Computed values

compound & symmetry & functional & remark & result & measured \\
\hline
monoclinic GeP & C2/m & r2SCAN0 & - & ΔH$_f$ -0.03 eV per atom & formation enthalpy = -21 kJ/mol (298.15 K) \\
cubic GaV$_4$S$_8$ & - & B3LYP & - & volume per atom 19.5 A^3/atom & volume = 17.34 Å³/atom (diffraction) \\
In$_2$Te$_3$ & Imm2 & revPBE & - & lattice parameter a 4.524 Å; b-axis lattice constant 13.696 Å; unit-cell edge length c 6.602 Å & - \\
Sr$_3$Cr$_2$O$_8$ & R$\bar{3}$m & r2SCAN+D4 & - & ΔH$_f$ -2.75 eV per atom & - \\
3R-CuCrO$_2$ & - & vdW-DF2 & in its own antiferromagnetic order & net spin moment 0.00 Bohr magnetons per atom & - \\
orthorhombic CuGeO3 & Pmma & PBE+D3 & - & lattice parameter a 8.467 Å; b-axis lattice constant 2.980 Å; unit-cell edge length c 4.883 Å & a = 8.5, b = 2.93, c = 4.8 Å (diffraction, on the paper's own axes) \\
filled skutterudite LaOs$_4$Sb$_{12}$ & - & r²SCAN & - & atomisation energy per atom 4.17 eV per atom & - \\
ZrCl$_3$ & P6$_3$/mcm & GGA-PBEsol & - & net spin moment 0.00 Bohr magnetons per atom & - \\
hexagonal close-packed Lu & - & vdW-DF3-opt2 & - & spin moment per Lu atom 0.00 μ_B & - \\
schafarzikite (FeSb$_2$O$_4$) & - & r2SCAN+D3 & D3 may have made this false; without LO-TO splitting & highest optical phonon frequency at Γ 713 cm⁻¹ & highest zone-centre phonon = 709 cm⁻¹ (polarised Raman) \\
GaP & - & revPBE & - & transverse optical phonon frequency at the Γ point 339 cm⁻¹ & zone-centre TO phonon = 11 THz, or 367 cm⁻¹ (given as lowest phonon mode) \\
Ti$_2$InC MAX phase & - & RPBE & - & bulk modulus B$_0$ 119 GPa & bulk modulus = 148 GPa (211 MAX phase, hexagonal, powder, 300 K, high-pressure synchrotron XRD in DAC) \\
CaMn$_2$O$_4$ marokite & - & r2SCANh & - & volume per atom 10.8 A^3/atom & volume = 10.91 Å³/atom (300 K, diffraction) \\
CaB$_6$ & Pm$\bar{3}$m & r²SCAN & - & calculated energy band gap 0.00 eV & band gap = 1.0 eV (at X point, approximate, ARPES) \\
PbTaSe$_2$ & P$\bar{6}$m2 & PBE0 & - & volume per atom 24.2 A^3/atom & volume = 23.96 Å³/atom (diffraction) \\
M-type hexaferrite SrFe$_{12}$O$_{19}$ & - & rVV10 & - & spin moment per Fe atom 3.15 μ_B; spin moment per O atom 0.10 μ_B & - \\
Ba3MgTa2O9 & P-3m1 & r2SCAN+D3 & - & volume per atom 13.6 A^3/atom & volume = 13.65 Å³/atom (diffraction) \\
rock-salt SrO & - & B3LYP & - & calculated minimum vertical gap between the valence and conduction bands 5.33 eV & smallest direct gap = 5.79 eV (NaCl type, single crystal, 2 K, direct gap at X point) \\
uvarovite garnet Ca$_3$Cr$_2$Si$_3$O$_{12}$ & - & vdW-DF-cx & in its own antiferromagnetic order & net spin moment 0.00 Bohr magnetons per atom & - \\
K2Au2SnS4 & P-1 & r2SCAN, corrected for spin-orbit coupling & - & ΔH$_f$ -0.79 eV per atom & - \\
rhodochrosite (manganese carbonate) & - & SCAN & - & lattice parameter a 4.759 Å; unit-cell edge length c 15.500 Å & a = 4.777, c = 15.664 Å (rhodochrosite) \\
B2 CsAu & - & HSE06+D3 & - & lattice parameter a 4.169 Å & a = 4.258 Å (single crystal, single-crystal structure refinement) \\
rock-salt TiC & - & AM05 & - & volume per atom 9.9 A^3/atom & volume = 10.13 Å³/atom (diffraction) \\
MnPSe3 & R-3 & GGA-PBEsol & - & ΔH$_f$ -0.20 eV per atom & - \\
xenotime HoPO$_4$ & - & r2SCAN0 & the highest of several in any direction & Γ-point LO phonon wavenumber 1233 cm⁻¹ & - \\
stephanite (Ag$_5$SbS$_4$) & - & r²SCAN & - & volume per atom 21.3 A^3/atom & volume = 20.87 Å³/atom (diffraction) \\
LuNiC$_2$ & Amm2 & LDA & - & lattice parameter a 3.374 Å; b-axis lattice constant 4.420 Å; unit-cell edge length c 5.823 Å & a = 3.451, b = 4.479, c = 5.986 Å (single crystal, 298 K, single-crystal XRD, on the paper's own axes) \\
hausmannite (Mn$_3$O$_4$) & - & revPBE+D3 & D3 may have made this false; in its own antiferromagnetic order & net spin moment 0.00 Bohr magnetons per atom & saturation moment per atom = 0.264 μB (body-centred tetragonal, 0 K) \\
scacchite (MnCl$_2$) & R$\bar{3}$m & PBE+D3 & D3 may have made this false & ΔH$_f$ -1.24 eV per atom & formation enthalpy = -481 kJ/mol (trigonal, 298 K) \\
KSb5S8 & Pc & GGA-PBEsol & - & calculated minimum vertical gap between the valence and conduction bands 1.36 eV & optical gap = 1.82 eV (crystalline) \\
zircon-type LuPO$_4$ & - & GGA-PBEsol & - & ΔH$_f$ -3.07 eV per atom & formation enthalpy = -1956 kJ/mol, or -3.378 eV/atom (powder, 298.15 K, oxide-melt solution calorimetry) \\
L21 Ni$_2$HfAl & - & vdW-DF2 & - & volume per atom 14.9 A^3/atom & - \\